First-principles data

Formula; Space group; System; Theory; Remark; Result; measured
Ga2Al3P5; No. 119; at a pressure of 6 GPa; PW91; -; calculated E_gap 1.43 eV; -
Mg2ZnO3; No. 139; (001) in-plane biaxial strain of -0.75%; DFT-PBEsol; without LO-TO splitting; highest Γ-point phonon frequency 555 cm^-1; -
Li4YTaO6; No. 5; +0.8% axial strain in the [100] direction; DFT-PBE; -; electron effective mass m* 0.85 m_e; -
InGaAs2; No. 156; (11-20) in-plane biaxial strain of -0.75%; DFT-PBEsol; without LO-TO splitting; highest Γ-point phonon frequency 253 cm^-1; -
MgZnO2; R3m; +2.4% uniaxial strain along [11-20], other dimensions held; DFT-PBEsol; -; calculated E_gap 1.46 eV; MgZnO2 (alloy, P63mc): band gap 4.5 eV (film)
GeZrO4; Pmmn; -; DFT-PBE; -; calculated minimum direct band gap 0.906 eV; -
Ga4InN5; No. 166; (0001) in-plane biaxial strain of -0.5%; PET-OMat-S (machine-learned potential); -; mean atomic volume 10.3 Å^3/atom; -
Mo7W; Im-3m; -; DFT-PBEsol; -; "a 6.264 angstrom; D_calc 11.56 g/cm^3; mean nearest-neighbour distance 2.712 angstrom"; -
WMoO4; No. 65; -0.75% axial strain in the [010] direction; DFT-PBE; without LO-TO splitting; highest Γ-point phonon frequency 700 cm^-1; -
cubic perovskite barium zirconate; -; relaxed from orthorhombic Amm2; DFT-PBEsol; -; compression modulus 163 GPa; -
Li5Cl4Br; No. 71; (010) in-plane biaxial strain of +2.4%; HSE06@PBE; -; calculated minimum direct band gap 6.725 eV; -
rock-salt niobium carbide; -; -; DFT-PBE; -; "a 4.483 angstrom; D_calc 7.735 g/cm^3; mean nearest-neighbour distance 2.241 angstrom"; a = 4.462 Å (cubic, X-ray diffraction), density 7.82 g/cm³ (cubic, theoretical (fully dense))